DFT results

delta3-MoN, +0.75% isotropic strain within the (0001) plane by DFT-r2SCAN -> density of states within about 0.4 eV of the Fermi energy 0.357 states/eV per atom, ΔE vs. the undeformed cell 1.984 meV per atom, ⟨σ_∥⟩ (tension positive) 4.418 GPa
CdI2-type FeBr2 by LDA (VWN) -> density of states within about 0.4 eV of the Fermi energy 1.030 states/eV per atom, maximum site-projected spin moment 3.437 μ_B [experiment: ordered moment 3.9 μB (for Fe)]
alpha-cristobalite SiO2 by DFT-PBE -> average volume per atom 15.4 A^3/atom [experiment: volume 14.40 Å³/atom (338 K, diffraction)]
tetragonal HfVTi2O8 (hafnium vanadium titanium oxide) in P422 by DFT-PBEsol -> E_form -2.97 eV/atom
β-SiC, +2% biaxial strain parallel to (001), zero out-of-plane strain by PBE+D3(BJ) -> theoretical minimum direct energy gap 4.475 eV [experiment: unstrained SiC (3C, F-43m): smallest direct gap 6.0 eV (298 K)]
orthorhombic Ga2AlAsSb2 in Imm2, -1% isotropic strain within the (001) plane by DFT-PBE -> average volume per atom 27.5 A^3/atom
body-centered cubic Na by rev-vdW-DF2 -> average volume per atom 36.6 A^3/atom [experiment: volume 37.71 Å³/atom (5 K, diffraction)]
diamond cubic Sn by DFT-r2SCAN -> average volume per atom 35.4 A^3/atom [experiment: volume 34.19 Å³/atom (diffraction)]
Ge2SeTe, sheet, uniaxially strained in-plane by -1%, normal to a shortest lattice vector by r2SCAN+rVV10 -> directionally averaged hole effective mass (harmonic mean) 0.134 m₀, ΔE vs. the undeformed cell 0.368 meV per atom, σ_2D (uniaxial, tensile positive) -0.392 N/m
rhombohedral InAlAsSb in R3m by DFT (LDA) (remark: doubtful) -> density of states within about 0.2 eV of the Fermi energy 0.052 states/eV per atom
In2GaN3 in I4/mmm by DFT-PBE -> theoretical VBM–CBM gap 0.21 eV
GaS (gallium sulfide), sheet, constrained to the GaSe lattice by HSE06@PBE -> theoretical minimum direct energy gap 2.196 eV